DFT results

crystal, symmetry, system, theory, remark, result, experiment
Sr2CrGe2O8, P4bm, -, DFT (r2SCAN), -, net magnetic moment μ 0.2 Bohr magnetons per atom, -
LiCuMnF4, Imma, -, PBE+U, -, net magnetic moment μ 0.7 Bohr magnetons per atom, -
ScLuGa2O6, P-3m1, at 5 GPa, DFT-PBE, -, theoretical smallest direct gap 2.956 eV, -
cubic perovskite rubidium zinc fluoride, "Pm3̄m, no. 221", -, PET-OMAD-S (machine-learned potential), -, atomic volume 14 A^3/atom, RbZnF3 (P63/mmc): volume = 14.50 Å³/atom (diffraction)
trigonal ordered Ge₀.₆₂₅Si₀.₃₇₅, "P3m1, no. 156", -, GFN1-xTB (tight binding), -, theoretical energy band gap 0.2 eV, -
trigonal manganese nickel arsenide (MnNiAs₂), "P3̄m1, no. 164", "under biaxial strain of -3.6% in the (0001) plane, other dimensions fixed", DFT-PBE, not the ground state, mean NN distance 2.393 Å; smallest first-neighbour distance of nickel 2.381 Å; d_max from Ni to its first coordination shell 2.705 Å, -
CoCr2O4, F-43m, -1.5% biaxial strain in the (111) plane, PET-OMat-S (machine-learned potential), -, E(ε) − E(0) 4.936 meV/atom; average in-plane stress (σxx + σyy)/2 (tensile > 0) -4.763 GPa, -
tetragonal ordered Sr₀.₅Ca₀.₅HfO₃, "P4/mmm, no. 123", -, DFT (LDA), doubtful: it includes the strain energy of another functional's geometry, ΔEf -3.7 eV atom⁻¹, -
β-magnesium dichloride, "P3̄m1, no. 164", -, HSE06@PBE, -, theoretical energy band gap 6.9 eV, MgCl2 (R-3m): band gap = 9.2 eV
monoclinic ordered CuInS₁.₅Se₀.₅, "C2, no. 5", "under biaxial strain of -1.5% in the (001) plane, other dimensions fixed", PBE+D3, doubtful: the gap is so narrow that the bands may be crossed or inverted, theoretical smallest direct gap 0.080 eV, "CuInS1.5Se0.5 (alloy, I-42d): band gap = 1.3 eV (film, spray pyrolysis)"
monoclinic CoNi₃GeSi₃, "Pm, no. 6", -, DFT-PBE, -, density of electronic states g(E) within roughly 0.2 eV on either side of the Fermi level 0.291 states/eV per atom, -
half-Heusler TiPtGe, "F4̄3m, no. 216", "ε_[001] = +0.8%, uniaxial", GW (G0W0@PBE), -, theoretical energy band gap 1.2 eV, -